DFT results

Q: What does DFT-PBEsol give for a (100)-oriented film of YNiSiN (thickness: approx. 7 Å, indexing: ordered cell, substitution: Cu for outermost Ni)?
A: The density of states within about 0.2 eV of the Fermi energy is 0.476 states/eV per atom, the spin polarization near the Fermi level is -0.17 % and the highest spin moment of any atom is 0.038 μB.

Experimentally, CuGaCr4S8 (F-43m) has an ordered moment of 2.47 μB (for Cr, 2 K, powder neutron diffraction).
Q: What does DFT-PBEsol give for CuGaCr4S8 [F-43m] (remark: not the ground state; doubtful: the moment doesn't fit the electron count, so bands are partly filled on this k-mesh)?
A: The density of states within about 0.4 eV of the Fermi energy is 0.272 states/eV per atom, the spin polarization near the Fermi level is 75.01 % and the highest spin moment of any atom is 2.700 μB.

Q: What does r²SCAN+SOC give for W replacing Ca (WCa) in CaY2Al9 [R-3m] (1/4 substitution)?
A: The density of states within about 0.4 eV of the Fermi energy is 0.452 states/eV per atom.

Task: estimate the HISS result for the (010) surface of In2MnZr2S6 [C2/m] (5.4 Å film) (remark: not the ground state).
Answer: calculated Eg 0.98 eV

Task: estimate the PET-OMAD-S (machine-learned potential) result for the (110) surface of Ba3Ag2Zn4 [C2/m] (8.6 Å film).
Answer: surface formation energy 0.58 J/m²

Task: estimate the r²SCAN+D3(BJ)-ATM result for Cd substituting for Zn (site 2 of 2) in Sr2AuZn3 [Fmmm] (1 in 18).
Answer: ΔE_sub 0.00 eV

Task: estimate the DFT-PBEsol result for Al replacing Be (AlBe) (site 1 of 2) in BeP2 [C2/c] (1/8 substitution).
Answer: calculated widest band gap in the vicinity of the Fermi level 0.694 eV and calculated E_gap (HOMO-LUMO) 0.000 eV

Task: estimate the HISS result for Si substituting for Sb in BaZn2Sb2 [I4/mmm] (1 in 10).
Answer: density of states within about 0.4 eV of the Fermi energy 0.211 states/eV per atom

Q: What does DFT (LDA) give for Ni replacing Ge (NiGe) in Mg3CuAl3Ge2 [P31m] (1/6 substitution) (remark: doubtful: it includes the strain energy of another functional's geometry)?
A: The ΔE_sub is -0.24 eV.

Task: estimate the DFT-r2SCAN result for Fe3InSn2 [Cmmm] (remark: not the ground state).
Answer: density of states within about 0.4 eV of the Fermi energy 0.483 states/eV per atom, spin polarization near the Fermi level -30.76 %, Voigt–Reuss–Hill shear modulus 58.80 GPa, Hill Young's modulus EH 145.2 GPa, highest spin moment of any atom 2.491 μB and ν (Hill average) 0.235

Task: estimate the SCAN+rVV10 result for the AgBr3 (11-20) surface [R-3m] (8.4 Å thick film) (remark: doubtful: it includes the strain energy of another functional's geometry).
Answer: surface formation energy 0.15 J/m²

Q: What does DFT-PBEsol give for vanadium replacing Ti in TiNb2Mo5 [I4/mmm] (1/4 substitution)?
A: The density of states within about 0.4 eV of the Fermi energy is 0.719 states/eV per atom.

Task: estimate the DFT-r2SCAN result for a neutral C interstitial in Ta2VMoC2 [P3m1] (24-atom cell, from the pure elements).
Answer: ΔEf -0.23 eV

Task: estimate the DFT-HSE06 result for the CoAl3 (10-10) surface [P-3m1] (14.6 Å thick film).
Answer: calculated Eg 0.00 eV

Task: estimate the HISS result for a neutral La-on-Ca antisite defect (LaCa) in CaLa3Se4 [Pm-3m] (cell size N_atoms = 32).
Answer: density of states within about 0.4 eV of the Fermi energy 0.422 states/eV per atom

Q: What does DFT-PBEsol give for Sr replacing Yb (SrYb) in MgYbGa4 [P-6m2] (1/6 substitution) (remark: doubtful)?
A: The density of states within about 0.4 eV of the Fermi energy is 1.068 states/eV per atom.

Task: estimate the DFT-PBEsol result for PbSn5Se6 [C2/m].
Answer: formation energy from the elements -0.46 eV/atom

Task: estimate the SevenNet-0 (machine-learned potential) result for Mg2Pd4In3 [P-3m1].
Answer: lowest zone-centre optic mode frequency (negative when imaginary) 32.78 cm^-1

Q: What does DFT-PBEsol give for Zn2Si2PSb2As [C2]?
A: The K0 is 67 GPa.

Q: What does r²SCAN+SOC give for CaAuAl2 [Cmcm]?
A: The calculated Eg is 0.00 eV.

Q: What does DFT-PBEsol give for MnGe2 [I4/mcm]?
A: The formation energy from the elements is -0.13 eV/atom.

Q: What does DFT-r2SCAN give for a neutral missing La atom (VLa) in MgLaRh4 [F-43m] (cell size N_atoms = 24)?
A: The density of states within about 0.4 eV of the Fermi energy is 1.005 states/eV per atom.

Task: estimate the HSE06+D3 result for a sheet of ZrF4 [Ccce] (2 layers).
Answer: average nearest-neighbor distance 2.115 Å, distance between the outermost atomic planes 7.282 Å and average layer spacing d_avg 5.101 Å

Task: estimate the rVV10 result for a sheet of SrH2S2 [P-3m1] (4 layers).
Answer: cleaving energy 0.28 J/m²

Task: estimate the DFT-PBEsol result for the K2PbSnAs2 (11-20) surface [P3m1] (4.2 Å thick film).
Answer: surface formation energy 0.37 J/m²

Task: estimate the optB86b-vdW result for TaGe2 [P3212].
Answer: density of states within about 0.4 eV of the Fermi energy 0.321 states/eV per atom

Q: What does rVV10 give for TiSnSe4 [P2/c] (remark: doubtful: it relaxed to a cell whose proportions differ from the given one's by over 8%)?
A: The calculated Eg is 0.00 eV.

Q: What does mBEEF give for P replacing S (PS) in ordered CuBS0.5Se1.5 [C2] (1/4 substitution) (remark: doubtful: it includes the strain energy of another functional's geometry)?
A: The ΔE_sub is 0.84 eV.

Task: estimate the DFT-r2SCAN result for Hf2TiC3 [P-3m1].
Answer: density of states within about 0.4 eV of the Fermi energy 0.139 states/eV per atom

Q: What does DFT-HSE06 give for the (100) surface of MgH2OCl2 [Pnma] (13.2 Å film)?
A: The surface formation energy is 0.20 J/m².

Q: What does rVV10 give for a 2D sheet of ordered InSe0.5S0.5 [Imm2] (2 layers thick)?
A: The electron affinity (EA) is 5.05 eV.

Q: What does DFT-HSE06 give for a neutral missing Te atom (VTe) in BeZnTe2 [P-4m2] (cell size N_atoms = 32)?
A: The avg. 1NN radial relaxation around the defect (+ outward, − inward) is -0.092 Å and the largest atomic shift in the host crystal is 0.815 Å.